DFT results

Q: What does r²SCAN give for the (100) face of SnZr₂Mg (space group I4/mmm) (8.6 Å thick layer)?
A: The surface formation energy is 1.4 J/m².

Q: What does HSE give for the (11-20) surface of Pt3Pd2Zn4 (space group P-3m1) (6.4 Å film) (remark: doubtful: it includes the strain energy of another functional's geometry)?
A: The surface formation energy is 1.4 J/m².

Task: estimate the r²SCAN result for PtCuF₆ (space group P-1).
Answer: lattice parameter along the a axis 4.904 Å, b lattice parameter 4.918 Å and length of lattice vector c 9.620 Å
Experiment gives it a = 4.952, b = 4.985, c = 9.624 Å (single crystal, X-ray diffraction, on the paper's own axes).

Task: estimate the r²SCAN result for Pt_Cu in chalcopyrite copper gallium diselenide (space group I-42d) (dopant: Pt, 10%).
Answer: net μ_spin per cell 1 μ_B and largest atomic spin magnetic moment 0.406 μ_B

Q: What does r²SCAN give for Cu₃AgSr₂Sb₄ (space group P-4m2)?
A: The lattice parameter along the a axis is 4.611 Å and the length of lattice vector c is 10.97 Å.

Q: What does BEEF-vdW give for a (110) film of MnPtCuAl (about 11 Å thick)?
A: The calculated band-gap energy is 0.0 eV.

Task: estimate the SG4 result for Ir₄La₂MgSi₃ (space group C222).
Answer: electronic density of states near the Fermi level (within about 0.4 eV) 0.535 states/eV per atom

Task: estimate the r²SCAN+SOC result for SnAl₈Sr₉Si₁₈ (space group P1) (pair arrangement: intermediate) (remark: doubtful: it includes the strain energy of another functional's geometry).
Answer: E_int of the pair (< 0 for attraction) 0.137 eV